Calculated properties

Experimentally, FeBiO3 (R3c) has a volume of 12.36 Å³/atom (296 K, diffraction).
Task: estimate the r2SCAN+U result for T-phase FeBiO3.
Answer: average volume per atom 13 A^3/atom

Task: estimate the PBE result for TiW2Cu (P4/nmm).
Answer: formation energy per atom -0.1 eV atom⁻¹

Q: What does PBE give for ZnPdLu (P-62m)?
A: The average volume per atom is 19 A^3/atom.

In the lab, ZnPS3 (C2/m) shows an optical gap of 3.3 eV (taking the gap as direct, at room temperature, from a Tauc plot of absorption, on a single crystal).
Task: estimate the r2SCAN result for ZnPS3 (P42).
Answer: calculated band-gap energy 2.9 eV

Q: What does r2SCAN give for IrRuO4 (I41md)?
A: The volumetric mass density is 9.38 g/cm³, the energy above the lowest-energy combination of other phases is -7 meV/atom, the E_coh per atom is 5.21 eV atom⁻¹ and the N(E_F) is 0.23 per eV per atom.

Q: What does r2SCAN give for Ru2Ba2O7 (C2)?
A: The volumetric mass density is 5.76 g/cm³, the energy above the lowest-energy combination of other phases is 108 meV/atom and the E_coh per atom is 5.16 eV atom⁻¹.

Task: estimate the PBE result for RbPO3 (P21/c).
Answer: volumetric mass density 3.10 g/cm³, energy above the lowest-energy combination of other phases 6 meV/atom and E_coh per atom 4.97 eV atom⁻¹

Q: What does r2SCAN give for CdNa2S2 (Pccn)?
A: The volumetric mass density is 3.06 g/cm³ and the E_coh per atom is 2.90 eV atom⁻¹.

Q: What does r2SCAN give for Ra3FeO5 (I4/mcm)?
A: The average volume per atom is 19 A^3/atom.

Task: estimate the PBE result for AlLi3F6 (R3).
Answer: calculated band-gap energy 8.2 eV

Task: estimate the r2SCAN+U result for Co3O5B (P2/m).
Answer: formation energy per atom -1.6 eV atom⁻¹

Task: estimate the r2SCANh result for Lu2CaO4 (P2/m).
Answer: formation energy per atom -3.5 eV atom⁻¹

Task: estimate the r2SCAN+U result for FeTi2O6 (P-421m) (remark: the magnetic order is undecided).
Answer: maximum on-site magnetic moment 3.39 μB, magnetic polarization J 0.50 T and energy advantage of parallel spin alignment over the best alternative arrangement 0.0 meV per magnetic atom

As measured, SnBa3O (Pm-3m) has a volume of 32.34 Å³/atom (diffraction).
Q: What does PBE give for antiperovskite SnBa3O (Pm-3m)?
A: The average volume per atom is 33 A^3/atom.

Task: estimate the r2SCAN result for Ni2O4H3 (C2/m).
Answer: volumetric mass density 4.33 g/cm³, energy above the lowest-energy combination of other phases 34 meV/atom and E_coh per atom 4.13 eV atom⁻¹

Task: estimate the PBE result for ReCr3B4 (Imm2).
Answer: bulk modulus B 317 GPa

Q: What does r2SCAN+rVV10 give for AgKRbAs (Ama2)?
A: The calculated direct gap E_g^dir is 1.53 eV.

Task: estimate the r2SCAN result for MnNa2KrI4 (I-42m).
Answer: maximum on-site magnetic moment 4.44 μB, magnetic polarization J 0.17 T and energy advantage of parallel spin alignment over the best alternative arrangement 0.0 meV per magnetic atom

Q: What does r2SCAN give for Li2ZrTeO6 (R3)?
A: The net spin moment is 0.0 Bohr magnetons per atom.

Q: What does HSE06 give for ordered In0.75Ga0.25Br (Pmm2)?
A: The calculated band-gap energy is 1.1 eV.

Task: estimate the r2SCAN+D4 result for POF3 (R3m).
Answer: net spin moment 0.0 Bohr magnetons per atom

Q: What does r2SCAN+rVV10 give for KLi4Br5 (P21)?
A: The formation energy per atom is -1.7 eV atom⁻¹.

Task: estimate the r2SCAN result for Mn2LaCaGe4 (I-4m2).
Answer: average volume per atom 21 A^3/atom

Task: estimate the DD-RSH-CAM with spin-orbit coupling result for rhombohedral CsGeCl3 (R3m).
Answer: calculated band-gap energy 3.2 eV